DFT results

## SnGeC3 (Cm)
PET-OMat-S (machine-learned potential) results
wavenumber of the lowest-lying optical phonon at the Brillouin zone centre (negative if imaginary): -224.6 cm⁻¹

## TiNbO4 (P-4m2)
WC results
total magnetic moment per atom: 0.15 μB/atom

## Sn3V2O8, two-dimensional crystal, under an in-plane biaxial strain of +1.2%
revPBE results
ionization potential: 5.49 eV

## FeI2 (P-3m1), +2% biaxial strain in the (0001) plane
rev-vdW-DF2 results
strain perpendicular to the (0001) plane: -1.235 %

## MgHgS2 (R3m), -2.4% (0001) biaxial strain
GGA-PBEsol results
V/N: 23.3 Å^3/atom

## Sc2BiAlO6 (R3)
HSE results
theoretical band gap: 3.84 eV

## MnTa2W2Cr (C2/m)
GGA-PBE results
V/N: 15.6 Å^3/atom

## SnSSe, two-dimensional crystal, uniaxial strain of +2.4% parallel to the shortest primitive vector, no Poisson relaxation
r²SCAN results
average nearest-neighbour interatomic distance: 2.622 Å
thickness t measured between outermost atomic centres: 3.006 Å
minimum distance from S to its nearest neighbors: 2.590 Å
longest S–neighbour distance in the first coordination sphere: 2.630 Å

## AlB3N4 (Imm2), at 2 GPa
GFN1-xTB (tight binding) results
V/N: 10.2 Å^3/atom

## 3R-GaSe, +1% (0001) biaxial strain
PBE+D3 results
theoretical band gap: 0.49 eV
lab value: unstrained GaSe (R3m): band gap = 2.0 eV

## CoSbO4 (I-4m2), -0.8% (100) biaxial strain
GGA-PBE results
remark: doubtful
largest local spin magnetic moment μ_spin: 0.929 μB

## IrCo3GeSi3 (R3), at p = 10 GPa
GGA-PBEsol results
wavenumber of the lowest-lying optical phonon at the Brillouin zone centre (negative if imaginary): 153.4 cm⁻¹

## LiHTaNbO6 (R3)
DFT-LDA results
remark: doubtful: it includes the strain energy of another functional's geometry
enthalpy of formation: -2.61 eV/atom

## MgZnW2O8 (P2), -2% (001) biaxial strain
GGA-PBEsol results
remark: doubtful
directional harmonic mean hole mass ⟨1/m_h*⟩⁻¹: 2.181 m0

## Sr2TiSnO6 (I4/m), -1.5% (100) biaxial strain
GGA-PBEsol results
V/N: 12.3 Å^3/atom

## CuZr (Cm), +2% (010) biaxial strain
PET-OMAD-S (machine-learned potential) results
V/N: 17.2 Å^3/atom